Simulation summary

SevenNet-l3i5 (machine-learned potential) predicts that MoHfCSi (R3m) has a volume of 14 Å³/atom.
rVV10 predicts that GeSb2Se4 (I-4m2) has a volume of 27 Å³/atom.
MACE-MPA-0+D3(BJ) (machine-learned potential) predicts that ordered Sb2Se1.5Te1.5 (C2/m) has a volume of 29 Å³/atom.
GGA-PBEsol gives ordered Ge0.75Si0.25 (P3m1) (+2.4% biaxial strain in the (0001) plane) a volume of 23 Å³/atom.
PET-OMat-S (machine-learned potential) gives K2HgO2 (I4/mmm) (+0.5% uniaxial strain along [110]) a volume of 23 Å³/atom. When unstrained K2HgO2 (I4/mmm) is measured, the volume is 21.42 Å³/atom (diffraction).
PET-OMAD-S (machine-learned potential) predicts that C15 Laves phase V2Ta has a volume of 15 Å³/atom. When it is measured, the volume is 15.29 Å³/atom (diffraction).
GGA-PBE predicts that YKS2 (R-3m) (at 1 GPa) has a volume of 25 Å³/atom. Experiment gives YKS2 (R-3m) at ambient pressure a volume of 25.54 Å³/atom (293 K, diffraction).
MACE-MPA-0+D3(BJ) (machine-learned potential) predicts that PtHfS4 (P2/m) (-4.5% uniaxial strain along [001]) has a volume of 19 Å³/atom.
WC predicts that 4H-ZnS (P63mc) has a volume of 19 Å³/atom. Experimentally, it has a volume of 19.81 Å³/atom (4-layer polytype, diffraction).
GGA-PBEsol predicts that Al2CuAgO4 (P-6m2) (at 9 GPa) has a volume of 10 Å³/atom.
PET-OMat-S+D3(BJ) (machine-learned potential) gives Zr3PbO4H6 (Fm-3m) (at 12 GPa) a volume of 10 Å³/atom.
PET-OMAD-S (machine-learned potential) gives IrCu2Al6 (P2/m) (at 4 GPa) a volume of 16 Å³/atom.
GGA-PBEsol gives bcc Au a volume of 17 Å³/atom. As measured, Au (Fm-3m) has a volume of 16.96 Å³/atom (diffraction).
r²SCAN predicts that β-Lu2Si2O7 has a volume of 13 Å³/atom. When Lu2Si2O7 (C2/m) is measured, the volume is 12.51 Å³/atom (293 K, diffraction).
GFN1-xTB (tight binding) gives GeC (P-6m2) a volume of 11 Å³/atom.
SevenNet-0 (machine-learned potential) gives YNa2Se2F (Cmmm) a volume of 24 Å³/atom.
GFN1-xTB (tight binding) gives ordered Si0.5Ge0.5 (Pm) (-1% uniaxial strain along [001]) a volume of 23 Å³/atom.
SevenNet-l3i5 (machine-learned potential) predicts that Nb5Si3 (P63/mcm) has a volume of 16 Å³/atom. When Nb5Si3 (I4/mcm) is measured, the volume is 15.91 Å³/atom (diffraction).
GGA-PBEsol gives Sc2LuLaO6 (Pm) a volume of 13 Å³/atom.
LDA predicts that CuNi2Mn (Cmmm) has a volume of 11 Å³/atom.
MACE-MPA-0 (machine-learned potential) predicts that Y2GeSiO7 (Cm) has a volume of 14 Å³/atom.
GGA-PBEsol predicts that Ga3Nd (Pm-3m) has a volume of 19 Å³/atom.
GGA-PBEsol predicts that Ti2NiCoO6 (R3) (remark: not the ground state) has a volume of 10 Å³/atom.
GGA-PBEsol gives Al2CoTi (P4/mmm) a volume of 14 Å³/atom.